DFT results

Compound	Symmetry	System	experiment	Functional	Remark	Result
RuO2	P42/mnm	(100) surface, 6.7 Å film	-	DFT-PBEsol	-	mean nearest-neighbour distance 1.907 angstrom; z$_{max}$ − z$_{min}$ of the slab's atomic positions 6.363 angstrom; shortest interatomic distance d$_{min}$ 1.893 angstrom
Co (cobalt)	-	(001)-oriented film, thickness of about 14 Å, with substitution of the outermost Co by Rh	-	DFT-PBEsol	-	vacuum work function 5.18 eV
ordered GaTe$_{0.5}$Se$_{0.5}$	Cm	freestanding sheet, 2L	GaTe0.5Se0.5 (alloy, monoclinic, C2/m): band gap = 1.8 eV (nanostructure, photoluminescence)	DFT (LDA)	-	calculated band gap E$_{g}$ 1.29 eV
La$_{3}$Si$_{3}$Sb	P$\bar{6}$m2	neutral C interstitial (C$_{\mathrm{i}}$), 28-atom host supercell, chemical potentials taken from the elemental phases	-	DFT-PBE	doubtful: it includes the strain energy of another functional's geometry	defect formation energy 1.55 eV